Computed values

GGA-PBEsol gives Sn$_2$CuIn (P$\bar{6}$m2, hexagonal) (remark: without LO-TO splitting) a highest zone-center phonon of 167 cm-1. DFT-LDA predicts that Li (lithium) (Im$\bar{3}$m, cubic) (-1.5% biaxial strain in the (111) plane) has a density of states within about 0.2 eV of the Fermi level of 0.490 states/eV per atom, a mean Fermi velocity of 8.161 10⁵ m/s, a Drude plasma energy (mean over directions) of 6.712 eV, a Drude plasma energy (in the basal plane) of 6.743 eV, a Drude plasma energy (along c) of 6.651 eV and a resistivity times mean free path, ρλ (mean over directions) of 9.271 10⁻¹⁶ Ω m². In experiments on unstrained Li (Im-3m), the plasma energy is 6.4 eV (by fitting optical data) and the plasma energy is 6.4 eV (Drude fit to optical data). GGA-PBE gives CsCl-type CsBr (Pm-3m) (at 4 GPa) an electron effective mass of 0.50 m_e. GGA-PBE gives Ag (Im-3m) (remark: doubtful) a density of states within about 0.2 eV of the Fermi level of 0.290 states/eV per atom.